| Formula | Symmetry | System | Theory | Remark | Volume [Å³/atom] | observed |
|---|---|---|---|---|---|---|
| FeSi-type OsSi | P213 | - | DFT-PBEsol | - | 13 | volume = 13.22 Å³/atom (diffraction) |
| PbBi₂RuO₆ (lead bismuth ruthenium oxide) | Pmm2 | - | DFT (r2SCAN) | - | 16 | - |
| TiMoS₅ (titanium molybdenum sulfide) | Pmn2₁ | pressure: 1 GPa | DFT-PBEsol | doubtful: the cell's symmetry or starting geometry may have kept it from a lower structure | 22 | - |
| Fe-Co-Ni compound Fe₃Co₂Ni | P3̄m1 | - | EAM (force field) | - | 11 | - |
| inverse Heusler Mn₂RuSi | F4̄3m | - | PET-OMat-S (machine-learned potential) | - | 12 | - |
| GeSi2 | P-3m1 | - | GFN1-xTB (tight binding) | - | 23 | - |
| SbNbBi2I2 | P-6m2 | - | PBE+D3(BJ) | - | 28 | - |
| Fe-Co-Ni-Au compound FeCo₂Ni₄Au | Pmm2 | (100) biaxial strain, ε = -2% | EAM (force field) | - | 12 | - |
| B2 AlNi | - | +1.2% strain applied along the [001] axis | DFT-PBEsol | - | 12 | unstrained AlNi (Pm-3m): volume = 11.96 Å³/atom (diffraction) |
| Ag-In compound AgIn | P4/mmm | (001) biaxial strain, ε = +3.6% | PET-OMat-S (machine-learned potential) | - | 22 | - |
| corderoite (Hg3S2Cl2) | I213 | at 2 GPa | PET-OMAD-S (machine-learned potential) | - | 24 | Hg3S2Cl2 (I213) at ambient pressure: volume = 25.60 Å³/atom (diffraction) |
| GePd₄Sn | P6̄m2 | - | SevenNet-l3i5 (machine-learned potential) | - | 16 | - |
| W2Mo2S7Se | Pm | -1% uniaxial strain along [010] | PET-OMAD-S+D3(BJ) (machine-learned potential) | - | 17 | - |
| zinc-blende SiGe | F-43m | -1% uniaxial strain along [111] | DFT (LDA) | - | 20 | - |
| Al₃AsP₂ | P3m1 | - | DFT-PBE | - | 22 | - |
| CdSb | Pbca | +1.5% biaxial strain in the (001) plane | PET-OMAD-S (machine-learned potential) | - | 29 | unstrained CdSb (Pbca): volume = 28.46 Å³/atom (diffraction) |
| Ca-Ag compound CaAg | Cmcm | (001) biaxial strain, ε = -0.5% | MACE-MPA-0 (machine-learned potential) | - | 27 | unstrained CaAg (Cmcm): volume = 27.22 Å³/atom (diffraction) |
| CSn9 | I-4 | - | DFT (r2SCAN) | - | 30 | - |
| YScAl₂O₆ (yttrium scandium aluminum oxide) | P3̄m1 | (101̄0) biaxial strain, ε = +1.2% | DFT (r2SCAN) | - | 11 | - |
| MgZnSn₂O₆ (magnesium zinc tin oxide) | R3 | (112̄0) biaxial strain, ε = +3% | rigid-ion Morse (force field) | - | 12 | - |
| RbMnBr₃ (rubidium manganese bromide) | P6₃/mmc | FM | DFT-PBE | - | 33 | RbMnBr3 (P63/mmc): volume = 31.43 Å³/atom (diffraction) |
| YScInN₃ (yttrium scandium indium nitride) | Imm2 | (001) biaxial strain, ε = -0.8% | PET-OMAD-S (machine-learned potential) | - | 13 | - |
| Zn5SSe3Te | Imm2 | - | DFT (r2SCAN) | - | 23 | - |
| Co-Pd-Ni compound CoPd₂Ni₃ | Amm2 | (001) biaxial strain, ε = -2.4% | DFT-PBE | - | 12 | - |
| Sc-Ti-V compound ScTi₆V | P6̄m2 | - | DFT-PBEsol | - | 17 | - |
| CuO | P63mc | - | DFT-PBEsol | - | 11 | CuO (C2/c): volume = 9.85 Å³/atom (diffraction) |
| V-Rh-Pd compound V₂Rh₂Pd | Cmcm | - | DFT-PBE | - | 14 | - |
| SnGeSi10 | Cm | - | PET-OMat-S (machine-learned potential) | - | 22 | - |
| Ir-Co-Cu-Al compound Ir₄CoCu₄Al₇ | Cmm2 | (100) biaxial strain, ε = -0.75% | DFT (LDA) | - | 13 | - |
| LiBr (lithium bromide) | Pm3̄m | - | PBE+D3(BJ) | - | 21 | LiBr (Fm-3m): volume = 20.81 Å³/atom (diffraction) |
| InN₂OTa | C2/m | - | DFT-PBEsol | - | 12 | - |
| Ru-Co compound Ru₅Co | P3̄m1 | (0001) biaxial strain, ε = +3% | MACE-MPA-0 (machine-learned potential) | - | 14 | - |